DFT results

We ran vdW-DF-cx on hexagonal Cu1 In1 La2 Si2 (P-6m2) and found that its density of states within about 0.2 eV of the Fermi energy is 0.710 states/eV per atom. We ran PET-OMAD-S (machine-learned potential) on triclinic Br3 Cd1 Cl3 Rb1 Sb1 (P1) and found that its lowest zone-center optical phonon frequency (negative if imaginary) is 21.78 cm^-1. When orthorhombic Al3 As3 In2 P2 (Imm2) is calculated with PET-OMat-S (machine-learned potential), the lowest zone-center optical phonon frequency (negative if imaginary) is 54.56 cm^-1, the direction-averaged lattice contribution to the thermal conductivity at 300 K is 17.41 W/(m K) and the average κL at 300 K (isotopically pure) is 17.43 W/(m K). We ran PBEsol on tetragonal Cd1 P2 Pb1 (I-42d) and found that its elastic stiffness constant C44 is 34.34 GPa, its ν_VRH is 0.308, its vL (polycrystal) is 3.890 km s⁻¹, its polycrystalline transverse sound velocity is 2.049 km s⁻¹ and its Debye characteristic temperature from elastic data is 228.6 K. We ran MN12-SX on monoclinic Ag1 K1 S4 Zn3 (Cm) and found that its calculated band gap is 2.05 eV. We ran MS-PBEl on B2 CoGa and found that its volume is 11.6 Å3/atom. Experiment gives it a volume of 11.98 Å³/atom (diffraction). When tetragonal Ca1 In1 Mg1 Zn2 (I-4m2) is calculated with PET-MAD-S 1.6 (machine-learned potential), the elastic stiffness constant C44 is 30.39 GPa, the ν_VRH is 0.301, the vL (polycrystal) is 4.175 km s⁻¹, the polycrystalline transverse sound velocity is 2.226 km s⁻¹ and the Debye characteristic temperature from elastic data is 264.5 K. We ran PBEsol on hexagonal Al3 Cu1 Si2 Zr3 (P-62m) and found that its elastic stiffness constant C44 is 113.0 GPa, its ν_VRH is 0.254, its vL (polycrystal) is 6.733 km s⁻¹, its polycrystalline transverse sound velocity is 3.869 km s⁻¹ and its Debye characteristic temperature from elastic data is 504.6 K. When tetragonal Al4 Co3 Cu1 (P4/mmm) is calculated with PBEsol, the calculated band gap is 0.00 eV. When trigonal S4 Se4 Sn3 Ti1 (P3m1) is calculated with r2SCAN+D3(BJ), the volume is 23.9 Å3/atom. We ran PBEsol on cubic Ca1 Cu1 La1 Pd1 (F-43m) and found that its Debye characteristic temperature from elastic data is 230.9 K. When AlB2-type titanium diboride (P6/mmm) is calculated with PET-MAD-S 1.6 (machine-learned potential), the volume is 8.5 Å3/atom. In experiments on it, the volume is 8.59 Å³/atom (diffraction). We ran MVS on cubic Fe2 Mn1 Si1 (Fm-3m) and found that its density of states within about 0.2 eV of the Fermi energy is 0.928 states/eV per atom, its Fermi-surface average of vF is 3.221 10⁵ m/s, its spin polarization P close to the Fermi level is -40.49 % and its highest spin moment of any atom is 2.650 Bohr magnetons. When tetragonal Ba2 O6 Ta1 Zr1 (P4/mmm) is calculated with PBEsol, the bulk modulus is 177 GPa. When La2RuPtSi6 (Amm2) is calculated with PBEsol+DMFT, the calculated band gap is 0.00 eV. When LiSnAs (P3m1) is calculated with rev-vdW-DF2, the elastic stiffness constant C33 is 19.18 GPa, the elastic stiffness constant C44 is 5.60 GPa and the ν_VRH is 0.310.